Simulation summary

Crystal, Space group, System, lab value, Functional, Theoretical Eg (direct) [eV]
FeSi-type OsSi, P213, -, "band gap 0.34 eV (cubic FeSi type, 300 K)", DFT (PBE), 0.562
alpha-NaO₃V, "C2/c, monoclinic", under biaxial strain of +1% in the (001) plane, "unstrained NaO3V (C2/c): band gap 3.1 eV (powder, 295 K, diffuse reflectance)", r2SCANh, 4.416